Hf3MnO (hafnium manganese oxide) (#221) by hybrid DFT (HSE06) => incompressibility 145 GPa
LiCuP2 (lithium copper phosphide) (#12), lattice fixed to that of LiAuP2 by sX-LDA => theoretical VBM–CBM gap 0.33 eV
ZnHfO3 (zinc hafnium oxide) (#161) by vdW-DF2 => volume 12.5 A^3/atom
GaAlSb2 (gallium aluminum antimonide) (#160), at p = 1 GPa by HSE12s => theoretical direct gap E_g,dir 1.106 eV
Ti3N2O3 (#63) by DFT (r2SCAN) => theoretical VBM–CBM gap 1.86 eV
TaPd2 intermetallic (#71), uniaxial strain ∥ [001]: -0.75% by r²SCAN+SOC => volume 15.5 A^3/atom; vs observed: unstrained TaPd2 (Immm): volume 15.36 Å³/atom (diffraction)
In5B2AsSb6 (#160) by PET-OMAD-S (machine-learned potential) => lowest Γ-point phonon frequency excluding acoustic modes (imaginary reported as negative) 18.53 cm-1
W2IrCo (P4/mmm) by DFT (r2SCAN) => density of electronic states g(E) within roughly 0.2 eV on either side of the Fermi level 0.529 states/eV per atom, average Fermi velocity 5.579 10⁵ m/s, direction-averaged Drude plasma frequency 6.323 eV, in-plane Drude plasma frequency 6.835 eV, ω_p ∥ c 5.148 eV, direction-averaged ρλ 8.552 10⁻¹⁶ Ω m²
In2SnPb intermetallic (#119), uniaxial strain ∥ [010]: +1% by PBEsol+D3(BJ) => density of electronic states g(E) within roughly 0.2 eV on either side of the Fermi level 0.540 states/eV per atom
MgZr2Rh3 (P4/mmm) by DFT (PBEsol) => lowest Γ-point phonon frequency excluding acoustic modes (imaginary reported as negative) 82.51 cm-1, phonon contribution to the basal-plane electrical resistivity at room temperature 24.58 μΩ cm, phonon-induced electrical resistivity in the c direction at room temperature 46.62 μΩ cm, λ 0.567, electron mean free path (EMFP) at room temperature 6.947 nm
TiCrSi4C6 (#25) by DFT (LDA) (remark: doubtful) => volume 10.6 A^3/atom
Lu2YAlO6 (lutetium yttrium aluminum oxide) (#148), lattice fixed to that of La2YAlO6 by LC-ωPBE => theoretical direct gap E_g,dir 10.71 eV
Ti5Cr intermetallic (#65) by HSE12s (remark: without LO-TO splitting) => maximum zone-center phonon frequency (no LO-TO splitting) 322 cm-1
wurtzite gallium nitride (#186), (11-20)-plane biaxial strain: +1% by DFT (r2SCAN) => volume 11.5 A^3/atom; vs observed: unstrained GaN (P63mc): volume 11.52 Å³/atom (diffraction)
palladium trifluoride (#167) by PBEsol+DMFT => largest long-lived d-shell local moment in the paramagnetic state 0.580 Bohr magnetons, max. instantaneous d moment 1.234 Bohr magnetons, ratio of the quasiparticle effective mass to the band mass 2.275
SeTe2 (#1), (001)-plane biaxial strain: -1% by DFT (LDA) => volume 28.3 A^3/atom
Ba3GaO (Pm-3m) by DFT (PBEsol) => direction-averaged Drude plasma frequency 3.433 eV, direction-averaged ρλ 15.35 10⁻¹⁶ Ω m², ν_H 0.293, aggregate compressional wave velocity V_P 3.347 km s⁻¹, polycrystalline transverse sound velocity 1.811 km s⁻¹, Debye temperature Θ_D from the average sound velocity 192.4 K
ZrNi2In3 (P6/mmm) by PET-OMat-S (machine-learned potential) => volume 18.8 A^3/atom
Sc2GeTe (#194), uniaxial strain ∥ [11-20]: +3.6% by MACE-MPA-0 (machine-learned potential) => lowest Γ-point phonon frequency excluding acoustic modes (imaginary reported as negative) 71.86 cm-1
La3NbO7 (Cmcm) by SCAN+rVV10 => volume 14.8 A^3/atom; vs observed: volume 15.01 Å³/atom (diffraction)
Na3Ag3Sb2 (R-3m), +1% uniaxial strain along [0001] by DFT (LDA) => volume 23.9 A^3/atom
GaAl2N3 (gallium aluminum nitride) (#156), (0001)-plane biaxial strain: +1% by PET-OMat-S (machine-learned potential) => energy difference ΔE with respect to the unstrained lattice 3.026 meV atom⁻¹, mean in-plane stress σ_∥ (positive = tensile) 4.329 GPa
BaCuNiGa intermetallic (#160) by DFT (PBEsol) => in-plane ρ_0 × λ (⊥ c) 9.924 10⁻¹⁶ Ω m², c-axis resistivity scaling figure of merit (ρ_0λ) 24.61 10⁻¹⁶ Ω m²
W2TiS5Te (#8) by MS1 (remark: doubtful: the gap is so narrow that the bands may be inverted) => electron band mass 1.36 m_0